Calculated properties

- dyscrasite (Ag3Sb) in Pmm2, +2% uniaxial strain parallel to [001]: r2SCAN meta-GGA N(E) within ~0.2 eV of EF 0.277 states/eV per atom, Fermi-surface average of vF 9.359 10⁵ m/s, uniaxial stress σ (positive in tension) 0.776 GPa
- Ga3PBi2 in Imm2: GGA-PBEsol N(E) within ~0.2 eV of EF 0.075 states/eV per atom, modulus of rigidity (Hill average) 27.28 GPa, Hill Young's modulus EH 69.51 GPa
- L10 PtCo, P = 3 GPa: GGA-PBEsol N(E) within ~0.2 eV of EF 1.093 states/eV per atom, Fermi-surface average of vF 3.927 10⁵ m/s, electron spin polarization in an energy window around EF -60.75 %, max. atomic spin moment ms 1.802 μB, Drude plasma energy ħω_p averaged over directions 7.136 eV, basal-plane Drude plasma energy ħω_p 7.355 eV [expt.: PtCo (P4/mmm): ordered moment = 1.7 μB (for Co, on a powder)]
- CuAu2Pd in P3m1, P = 8 GPa: revTPSS N(E) within ~0.2 eV of EF 0.398 states/eV per atom
- Cu3BaO4 in Cmmm, biaxially strained by +1% in the (001) plane: r²SCAN+D3(BJ) N(E) within ~0.2 eV of EF 0.385 states/eV per atom
- PbGaTi6 in P-6m2, P = 2 GPa: GGA-PBE (remark: doubtful) N(E) within ~0.2 eV of EF 0.850 states/eV per atom
- SiGe in P63/mmc: GFN1-xTB (tight binding) N(E) within ~0.2 eV of EF 0.460 states/eV per atom, Fermi-surface average of vF 6.460 10⁵ m/s, ΔE relative to Cm 369.9 meV per atom
- ReMoS4, 2D sheet, uniaxially strained by +0.5% along a shortest lattice vector: GGA-PBEsol N(E) within ~0.2 eV of EF 0.510 states/eV per atom, energy difference ΔE with respect to the unstrained lattice 0.259 meV per atom, uniaxial membrane stress (negative in compression) 0.489 N/m
- Ru2CrTiN4 in P3m1, P = 2.5 GPa: GGA-PBEsol N(E) within ~0.2 eV of EF 0.648 states/eV per atom
- TaWSi4 in C2/m, -1.5% uniaxial strain along [100]: BLYP N(E) within ~0.2 eV of EF 0.239 states/eV per atom
- PdPtSi in P3m1: vdW-DF2 N(E) within ~0.2 eV of EF 0.272 states/eV per atom
- ZnAg in Pm-3m, at the lattice parameters of AgCd: GGA-PBEsol N(E) within ~0.2 eV of EF 0.285 states/eV per atom, Fermi-surface average of vF 13.51 10⁵ m/s
- PdCo3 in R-3m: LDA (VWN) N(E) within ~0.2 eV of EF 1.136 states/eV per atom, Fermi-surface average of vF 2.970 10⁵ m/s, electron spin polarization in an energy window around EF -69.63 %, max. atomic spin moment ms 1.740 μB
- SnSi7 in P3m1: r2SCAN meta-GGA N(E) within ~0.2 eV of EF 0.059 states/eV per atom
- AgMo in Cmmm, biaxially strained by +2.4% in the (010) plane: LAK N(E) within ~0.2 eV of EF 0.703 states/eV per atom, Fermi-surface average of vF 5.523 10⁵ m/s
- RhSr2O4 in I4/mmm, P = 6 GPa: r2SCAN meta-GGA N(E) within ~0.2 eV of EF 0.292 states/eV per atom, electron spin polarization in an energy window around EF -86.42 %, max. atomic spin moment ms 0.702 μB
- Zn3S2Se in P-3m1: GGA-PBEsol N(E) within ~0.2 eV of EF 0.192 states/eV per atom
- ScBN2 in P-6m2, at the lattice parameters of AlBN2: r2SCAN meta-GGA N(E) within ~0.2 eV of EF 0.412 states/eV per atom, Fermi-surface average of vF 2.533 10⁵ m/s
- Si9C in Imm2: DFT-LDA N(E) within ~0.2 eV of EF 0.039 states/eV per atom
- AuInBr4 in P3m1: r²SCAN+D4 N(E) within ~0.2 eV of EF 1.089 states/eV per atom
- Sb2GaP3 in P-6m2: GGA-PBEsol N(E) within ~0.2 eV of EF 0.371 states/eV per atom
- CoCu in Pm-3m: GGA-PBEsol N(E) within ~0.2 eV of EF 0.848 states/eV per atom, Fermi-surface average of vF 3.171 10⁵ m/s, electron spin polarization in an energy window around EF -71.95 %, single-crystal elastic constant C11 195.1 GPa, single-crystal elastic constant C12 197.7 GPa, single-crystal elastic constant C44 167.9 GPa
- Sn4SiGe5 in Imm2, -1.5% uniaxial strain parallel to [010]: GGA-PBE N(E) within ~0.2 eV of EF 0.099 states/eV per atom, energy difference ΔE with respect to the unstrained lattice 1.533 meV per atom, uniaxial stress σ (positive in tension) -1.110 GPa
- CrMoGe2S2 in P2/m: GGA-PBE (remark: not the ground state) N(E) within ~0.2 eV of EF 0.583 states/eV per atom, electron spin polarization in an energy window around EF 8.23 %, max. atomic spin moment ms 1.175 μB
- SrHfP2 in R-3m, at 1 GPa: DFT-LDA N(E) within ~0.2 eV of EF 0.160 states/eV per atom, Fermi-surface average of vF 6.243 10⁵ m/s
- hcp Mg in P63/mmc: PBE+D2 N(E) within ~0.2 eV of EF 0.402 states/eV per atom
- FeB-type ZrSi, biaxially strained by -0.75% in the (010) plane: optB88-vdW N(E) within ~0.2 eV of EF 0.262 states/eV per atom
- Co2Pt2Fe3Mn in Pmmm: GGA-PBE N(E) within ~0.2 eV of EF 0.968 states/eV per atom, electron spin polarization in an energy window around EF -15.97 %, max. atomic spin moment ms 2.996 μB
- Si4GeSn3 in Cm: r²SCAN+rVV10 N(E) within ~0.2 eV of EF 0.016 states/eV per atom
- MoSSe in P3m1, at the lattice parameters of HfSSe: r²SCAN+rVV10 (remark: doubtful) N(E) within ~0.2 eV of EF 0.606 states/eV per atom
- Sn2Ni2Cu3Ag in Amm2, biaxially strained by -3% in the (010) plane: r2SCAN meta-GGA N(E) within ~0.2 eV of EF 0.425 states/eV per atom
- B2 CdAu in Pm-3m, biaxially strained by +0.5% in the (110) plane: DFT-LDA N(E) within ~0.2 eV of EF 0.233 states/eV per atom, Fermi-surface average of vF 15.57 10⁵ m/s, energy difference ΔE with respect to the unstrained lattice 0.421 meV per atom, average in-plane stress (tensile positive) 0.873 GPa